First-principles data

Compound  Symmetry  System  Functional  Remark  Result  experimental value
Ba2CuSe3  P-6  at 3 GPa  DFT-PBEsol  doubtful: the average over energy may be far from the value at the Fermi level itself, and can even change the other way  mean density of states in a window of roughly ±0.2 eV centred on E_F 0.929 states/eV per atom  -
CaF2  Pmc21  +2.25% shear strain between [100] and [010]  DFT-PBE  -  strain energy per atom 0.346 meV per atom; stress in shear 0.316 GPa  -
TaVTe8  P422  +3.6% biaxial strain in the (110) plane  DFT (LDA)  -  mean density of states in a window of roughly ±0.2 eV centred on E_F 0.370 states/eV per atom; degree of spin polarisation around E_F 8.57 %; largest single-site spin moment (m_max) 0.395 μB  -
Sc₃InN₄  C2/m  biaxial ε_∥ = -2%, (001) plane  DFT-PBE  -  maximum first-shell bond length around nitrogen 2.378 Å; strain perpendicular to the (001) plane 1.349 %  -
IrPdGe₂  P2₁  -  DFT-r2SCAN  doubtful: it includes the strain energy of another functional's geometry  heat of formation -0.19 eV atom⁻¹  -
Tl4PbI6  Pbam  -  DFT-PBEsol  -  lattice parameter a 9.756 Å; unit-cell parameter b 18.77 Å; unit-cell parameter c 4.536 Å; D_calc 7.143 g cm⁻³; mean distance to the closest neighbouring atom 3.287 Å  a = 9.877, b = 19.117, c = 4.586 Å (diffraction, on the paper's own axes), density 6.7 g/cm³ (measured density)
InGa₂Al₂As₅  Cm  -  DFT-r2SCAN  -  heat of formation -0.50 eV atom⁻¹  -
BiSbSeTe₂  -  2D sheet, under an in-plane biaxial strain of +2%  DFT-PBE  -  mean distance to the closest neighbouring atom 2.990 Å; out-of-plane distance between the outermost atoms 7.077 Å; shortest Sb–neighbor distance in the first coordination shell 2.939 Å; maximum first-shell bond length around antimony 3.212 Å  -
Ga2S2Te  I41md  +1.2% biaxial strain in the (001) plane  HSE06@PBE  -  calculated band gap E_g 2.92 eV  -
CsKHCl  P4mm  -1.2% uniaxial strain along [001]  DFT-PBEsol  -  strain averaged over the two transverse directions 0.228 %  -
AlGaN2  P4/mmm  on the lattice of ScGaN2  PET-OMat-S (machine-learned potential)  -  bulk elastic modulus 94 GPa  -
HfSnO4  P21/m  -  DFT-PBE  doubtful: it includes the strain energy of another functional's geometry  heat of formation -2.44 eV atom⁻¹  -
YGaAl2N4  P-42m  -  DFT-PBE  -  volume 12.7 Å³/atom  -
TaRuN₂  P6̄  -  DFT-PBE  -  heat of formation -0.29 eV atom⁻¹  -
MoReS2Te2  P3m1  +1.6% uniaxial strain along [0001], other dimensions held  PBE+D3(BJ)  -  calculated band gap E_g 0.00 eV  -
3R-MoS₂  R3m  +2.4% uniaxial deformation along [112̄0], cell otherwise fixed  non-SCC DFTB+LJ (tight binding)  doubtful  electron effective mass m* 0.84 m_0  MoS2 (P63/mmc): electron mass 0.85 m_e (approximate, electron-doped surface layer, density of order 1e13 cm-2, ARPES)
W₅GeSi₉  Fmm2  -  MACE-MPA-0 (machine-learned potential)  -  bulk elastic modulus 298 GPa  -
ZrNbW₂N₄  Pmm2  -  PET-OMat-S (machine-learned potential)  -  heat of formation -0.76 eV atom⁻¹  -
BiVAl2O6  R3  -  PET-OMat-S (machine-learned potential)  -  Voigt–Reuss–Hill shear modulus 75.65 GPa; isotropic Young's modulus in the Voigt–Reuss–Hill (VRH) scheme 196.7 GPa; elastic modulus C11 316.0 GPa; elastic modulus C12 145.9 GPa; elastic modulus C13 80.57 GPa; elastic modulus C33 255.6 GPa  -
In3Sb3SeTe8  Cm  +0.8% biaxial strain in the (001) plane  PBE+D3(BJ)  -  strain energy per atom 0.737 meV per atom; mean in-plane normal stress in the tension-positive convention 0.480 GPa  -
AgAuSc₂O₄  P6̄m2  -  DFT-PBEsol  -  m_h* (harmonic average over directions) 0.539 m_0; Voigt–Reuss–Hill shear modulus 41.73 GPa; isotropic Young's modulus in the Voigt–Reuss–Hill (VRH) scheme 114.1 GPa; elastic modulus C11 210.9 GPa; elastic modulus C12 72.41 GPa  -
YSi2TaO8  I-4m2  -  DFT-PBEsol  -  heat of formation -3.04 eV atom⁻¹  -
K₃NaTe₂O₆  P3̄  ε_biax = -3.6% in the (0001) plane, all other strains zero  DFT-HSE06  -  calculated minimum direct band gap 5.041 eV  -
Cd₂ZnS₂Se  P3m1  -  GLLB-SC  -  calculated band gap E_g 1.49 eV  -
cubic K2SnBr6  Fm-3m  -0.75% biaxial strain in the (001) plane  MACE-MPA-0+D3(BJ) (machine-learned potential)  -  volume 32.3 Å³/atom  -
Ga₂SbI  P3m1  -  rev-vdW-DF2  doubtful: it includes the strain energy of another functional's geometry  heat of formation -0.18 eV atom⁻¹  -
GeSi₅N₈  Pm  biaxial ε_∥ = +0.75%, (001) plane  DFT-PBE  -  volume 11.1 Å³/atom  -
stishovite (SiO₂)  P4₂/mnm  -  DFT-PBEsol  doubtful  mean distance to the closest neighbouring atom 1.768 Å  -
ScPb2TaO6  Amm2  -  DFT-PBE  doubtful  electron effective mass m* 0.36 m_0  -
1T-HfSe₂  -  -  DFT (LDA)  -  volume 23.2 Å³/atom  -
cubic CsHgCl3  Pm-3m  -  SCAN  -  bulk elastic modulus 35 GPa  -
Sn₂Ge₂Se₃Te  Pm  -  rev-vdW-DF2  -  heat of formation -0.29 eV atom⁻¹  -